DFT results

| Compound | Space group | System | lab value | Theory | Remark | Net magnetic moment [μB per atom] |
|---|---|---|---|---|---|---|
| MgCd2MnS4 | Pm, #6 | strained +3.6% in shear between [100] and [001] | - | GGA-PBEsol | - | 0.62 |
| CuInSn2O6 | Pmm2, #25 | - | - | LDA | - | 0.00 |
| Ba2MnTeO6 | I4/mmm, #139 | - | - | r²SCAN | - | 0.00 |
| TaTiCo6Al4 | Pmm2, #25 | - | - | GGA-PBE | - | 0.25 |
| HfZrVSe6 | - | nanosheet | - | GGA-PBE | - | 0.12 |
| Sr2CrAl3O8 | P21 | - | - | r²SCAN | - | 0.21 |
| Re2CoSi | F-43m, #216 | - | - | GGA-PBE | - | 0.46 |
| Mn2Sb2Te5 | P-3m1 | +1.5% uniaxial strain along [11-20], other dimensions held | - | PBE+D3(BJ) | - | 1.08 |
| B2 CoFe | - | - | saturation moment per atom = 2.42 μB (magnetization) | GGA-PBE | - | 2.27 |
| BaSrNiWO6 | F-43m, #216 | - | - | GGA-PBEsol | - | 0.20 |
| ordered VS0.5Se1.5 | P3m1, #156 | - | - | PBE+D3(BJ) | - | 0.27 |
| BiFeO3 | R3c, #161 | - | BiFeO3 (perovskite): saturation moment per atom = 0.01 μB (in a saturating field, 5 K, weak ferromagnetism of canted antiferromagnet, epitaxial film, SQUID magnetometry) | HSE06 | not the ground state | 1.00 |
| FePdCo2 | P4/mmm, #123 | - | - | LDA | - | 1.56 |
| Ni3Fe | R-3m, #166 | (11-20) biaxial strain, ε_∥ = +1%, ε_⊥ = 0 | unstrained Fe0.25Ni0.75 (Pm-3m): saturation moment per atom = 1.22 μB (single crystal, 300 K, atomically ordered, volume magnetization) | GGA-PBEsol | - | 1.08 |
| ZrV3O8 | C2/m, #12 | - | - | GGA-PBE | - | 0.25 |
| Li2VCrO4 | C2/m, #12 | - | - | LDA | - | 0.00 |
| Li2TaOsO6 | R3, #146 | (0001) biaxial strain, ε_∥ = +2.4%, ε_⊥ = 0 | - | LDA | - | 0.14 |
| BaLaFe2O6 | R32, #155 | - | - | GGA-PBE | - | 0.68 |
| NaV3O8 | P2_1/m, #11 | - | - | r²SCAN | - | 0.00 |
| Co5Pd | Amm2 | -1.5% biaxial strain in the (001) plane | - | GGA-PBEsol | - | 1.42 |
| FeCl2 | - | nanosheet, keeping the MgCl2 lattice | - | HSE06 | - | 1.33 |
| K3MoBr6 | Fm-3m, #225 | keeping the K3MoCl6 lattice | - | GGA-PBEsol | - | 0.30 |
| Cu2ZnSnO4 | P-3m1, #164 | -1.6% (0001) biaxial strain | - | GGA-PBE | doubtful: the smearing may have much effect on the result | 0.00 |
| FeCo9 | P-6m2, #187 | - | - | WC | - | 1.62 |